First-principles data

compound; space group; case; method; remark; result; experiment
CuAl₇; Pmmm; Bᵢ (q = 0) center, 32-atom cell; PBE+D4; doubtful; electronic DOS in a window of about ±0.4 eV centered on the Fermi energy 0.356 states/eV per atom; -
BaSi₆N₈O; Cm; Ga_Si center (next to 3 N and 1 O), 1 in 12; GGA-PBEsol; doubtful: it relaxed to a cell whose proportions differ from the given one's by over 8%; "net spin magnetic moment per cell 0.290 Bohr magnetons; maximum spin magnetic moment on a single atom 0.026 Bohr magnetons"; -
NiAl₂; P2₁/m; (010) slab, 5.6 Å film; GGA-PBE; -; work function 4.16 eV; -
zinc silicate phase II; -; Sb_Si center, 1 in 4; GGA-PBE; doubtful: it includes the strain energy of another functional's geometry; energy of substitution 5.79 eV; -
Si2C; C2221; (010) surface, 7.3 Å film; r²SCAN; -; calculated electronic band gap 0.00 eV; -
ordered Hf₀.₅Ti₀.₅O₂; P-42₁m; Liᵢ (q = 0) center, 24-atom cell; GGA-PBEsol; doubtful; "net spin magnetic moment per cell 1 Bohr magnetons; maximum spin magnetic moment on a single atom 0.222 Bohr magnetons"; -
GaAl₂P₃; Imm2; (010) slab, 11.6 Å film; GGA-PBEsol; -; "mean NN distance 2.344 Å; slab thickness d between the centres of the outermost atoms 10.07 Å; smallest interatomic separation 2.321 Å"; -
Pt₂Ge₃; Pnma; -; r²SCAN; doubtful: it includes the strain energy of another functional's geometry; E_form -0.42 eV atom⁻¹; -
Co₃Cu; P-6m2; Ni_Co center (next to 12 Co), 16.7% Ni; GGA-PBE; -; "lattice constant a 2.499 Å; c 8.251 Å; average nearest-neighbor distance at the 12-coordinate dopant site 2.484 Å; ΔV/V (per-atom volumes) 0.177 %"; -
Ca₃PbF₈; Pm-3m; O_F center, 1 in 16; MS2; -; "net spin magnetic moment per cell 1 Bohr magnetons; maximum spin magnetic moment on a single atom 0.478 Bohr magnetons"; -
zinc-blende gallium arsenide; F-43m; (110) slab, 8.0 Å film; GGA-PBEsol; -; "mean NN distance 2.449 Å; slab thickness d between the centres of the outermost atoms 6.561 Å; smallest interatomic separation 2.435 Å"; -
ordered MoS₁.₅Se₀.₅; Pm; 2D form, 1 layer; SevenNet-l3i5+D3(BJ) (machine-learned potential); -; cleaving energy 0.52 J/m^2; -
In6PAs3Sb2; Cm; -; GGA-PBEsol; -; "lattice constant a 5.868 Å; lattice constant b 5.770 Å; c 17.21 Å"; -
ordered ZnS₀.₅Se₀.₅; P-4m2; V_Zn (q = 0) center, 32-atom cell, from the pure elements; GGA-PBE; -; defect formation energy 3.52 eV; -
SnC; R3m; -; GGA-PBEsol; -; "calculated widest gap in the density of states around E_F 0.827 eV; calculated ε(lowest unoccupied) − ε(highest occupied) 0.827 eV"; -
zinc-blende InSb; F-43m; (110) surface, 4.6 Å film; r²SCAN; -; "mean NN distance 2.793 Å; slab thickness d between the centres of the outermost atoms 2.950 Å; smallest interatomic separation 2.793 Å"; -
Ni3SnPbS2; R-3m; -; r²SCAN; -; E_form -0.39 eV atom⁻¹; -
TiO2(B); C2/m; (001) surface, 19.0 Å film; PET-MAD-S 1.6+D3(BJ) (machine-learned potential); -; surface energy 0.76 J/m^2; TiO2 (rutile, P42/mnm): mean surface energy = 2.2 J/m² (calorimetry)
MoPBr; R3m; 2D form, 1 layer; DFT-LDA; doubtful: it includes the strain energy of another functional's geometry; E_form -0.29 eV atom⁻¹; -
IrPtGeSi; Pm; Al_Si center (next to 2 Ge, 2 Ir and 4 Pt), 12.5% Al; GGA-PBE; -; electronic DOS in a window of about ±0.4 eV centered on the Fermi energy 0.212 states/eV per atom; -
InAg3O2; R-3m; Ni substituting for In, 1 in 4; r²SCAN; -; "electronic DOS in a window of about ±0.4 eV centered on the Fermi energy 0.181 states/eV per atom; spin polarisation near the Fermi level -62.75 %; net spin magnetic moment per cell 0.893 Bohr magnetons; maximum spin magnetic moment on a single atom 0.787 Bohr magnetons"; -
CdZnSSe; P3m1; Bi_Se center (next to 3 Cd and 1 Zn), 1 in 8; DFT-LDA; doubtful: the moment doesn't fit the electron count, so bands are partly filled on this k-mesh; calculated ε(lowest unoccupied) − ε(highest occupied) 0.000 eV; -
SrCu₂Sb₂; P4/nmm; V_Sb (q = 0) center (4-fold site), 30-atom cell; GGA-PBEsol; -; "average displacement of first-nearest-neighbor atoms away from the defect site 0.086 Å; largest host-atom relaxation distance 0.153 Å"; -
rock-salt AgCl; Fm-3m; (001) surface, 16.8 Å film; HSE; -; calculated direct gap E_g,dir 3.805 eV; bulk AgCl (Fm-3m): smallest direct gap = 5.15 eV (single crystal, direct transition at zone centre)
W₂Nb₂AsP₃; Fmm2; -; GGA-PBEsol; -; "lattice constant a 6.538 Å; lattice constant b 6.562 Å; c 11.38 Å"; -
Nb2WVO8; P2/m; -; vdW-DF-cx; -; "electronic DOS in a window of about ±0.4 eV centered on the Fermi energy 0.488 states/eV per atom; spin polarisation near the Fermi level 26.03 %; maximum spin magnetic moment on a single atom 1.343 Bohr magnetons"; -
fluorite-type CoSi2; Fm-3m; (110) surface, 9.4 Å film; GGA-PBE; -; work function 4.92 eV; CoSi2 (Fm-3m): work function = 4.4 eV (approximate mid-value of reported values)
ordered InTe₀.₅S₀.₅; Pmn2₁; (100) slab, 8.5 Å film; GGA-PBEsol; doubtful: it includes the strain energy of another functional's geometry; surface energy 0.41 J/m^2; -
ordered PbSe₀.₇₅S₀.₂₅; -; 2D form; DFT-LDA; -; ionisation energy 4.69 eV; -
B1 yttrium nitride; -; -; PW91; -; calculated direct gap E_g,dir 0.603 eV; smallest direct gap = 1.45 eV (powder, optical absorption edge)
CoNiTe₄; P-3m1; (10-10) slab, 13.3 Å film; GGA-PBE; -; "mean NN distance 2.514 Å; slab thickness d between the centres of the outermost atoms 12.08 Å; smallest interatomic separation 2.440 Å"; -
LiRuF6; R-3; Co substituting for Ru, 1 in 4; GGA-PBE; doubtful: the moment doesn't fit the electron count, so bands are partly filled on this k-mesh; "net spin magnetic moment per cell 10.64 Bohr magnetons; maximum spin magnetic moment on a single atom 2.039 Bohr magnetons"; -